Calculated properties

Ag2AuSiSe4 in I-42m; r2SCAN; V/N 24.9 Å³ per atom
La3NPBi in P21/m; r2SCAN; V/N 31.3 Å³ per atom
Ni2Cu3Rh3 in Amm2; r2SCAN (remark: doubtful); V/N 12.3 Å³ per atom
HgAg2GeTe4 in I-42m; r2SCAN; V/N 32.3 Å³ per atom
Pt2CoNi4Al7 in Pm; SevenNet-l3i5 (machine-learned potential) (remark: doubtful: it relaxed to a cell whose proportions differ from the given one's by over 8%); V/N 12.8 Å³ per atom
Sc2Ge in P4/nmm; r2SCAN; V/N 20.6 Å³ per atom
CuNiBa2 in R3m; r2SCAN; V/N 34.3 Å³ per atom
Ag3PSe4 in Pmn21; PET-MAD-S 1.6 (machine-learned potential); V/N 24.3 Å³ per atom
NiAl2 in Fm-3m; r2SCAN; V/N 14.9 Å³ per atom
Cd4TeSe2S in Pm; PET-OMAD-S+D3(BJ) (machine-learned potential); V/N 27.7 Å³ per atom
In2AuNiPd in P3m1; r2SCAN; V/N 18.0 Å³ per atom
Pd2Ni2PtLa in Cmmm; HSE06; V/N 16.8 Å³ per atom
ordered Hf0.5Ti0.5Ag5 in I4/mmm; HSE06; V/N 18.0 Å³ per atom
ordered Hf1.5Ti4.5Ga2N in Fmmm; PET-OMAD-S (machine-learned potential); V/N 15.3 Å³ per atom
AlPtCo5Nb in Amm2; PBEsol; V/N 12.0 Å³ per atom
Hf2PtNiSi2 in R3m; r2SCAN; V/N 17.3 Å³ per atom
Mo3Ta in Immm; optPBE-vdW; V/N 16.4 Å³ per atom
In4SbTe3 in I4/mmm; PET-OMAD-S (machine-learned potential); V/N 28.5 Å³ per atom
Sn4Ni2Pd in C2/m; PET-OMat-S (machine-learned potential); V/N 19.3 Å³ per atom
ordered In0.25Al0.75P0.25As0.75 in P3m1; PBEsol; V/N 23.4 Å³ per atom
CaIn2PbBr6 in R3; r2SCAN; V/N 36.9 Å³ per atom
cobalt(II) selenide in R-3m; rVV10; V/N 19.0 Å³ per atom; vs experiment: CoSe (P63/mmc): volume 15.12 Å³/atom (diffraction)
BiGaCdTe in Cm; HISS; V/N 32.9 Å³ per atom
TaCuAg2Te4 in P-42m; vdW-DF-cx; V/N 28.9 Å³ per atom
ordered In0.6Al0.1Ga0.3P0.2As0.8 in C2; PBEsol; V/N 25.4 Å³ per atom
Ag16SiGe in C2/m; PBEsol; V/N 16.5 Å³ per atom
Ag3Pd4Ni in Fmmm; EAM (force field); V/N 15.1 Å³ per atom
Co3V in R-3m; PET-OMat-S (machine-learned potential); V/N 10.9 Å³ per atom; vs experiment: Co3V (P6/mmm): volume 11.21 Å³/atom (diffraction)
KAlSe2 in C2/c; HSE06; V/N 31.0 Å³ per atom
CsBr3 in Pnma; HSE06; V/N 42.6 Å³ per atom
Sc4TiIr5 in P4/mmm; r2SCAN; V/N 16.3 Å³ per atom
LaYCu2O4 in P-3m1; MACE-MPA-0 (machine-learned potential); V/N 17.1 Å³ per atom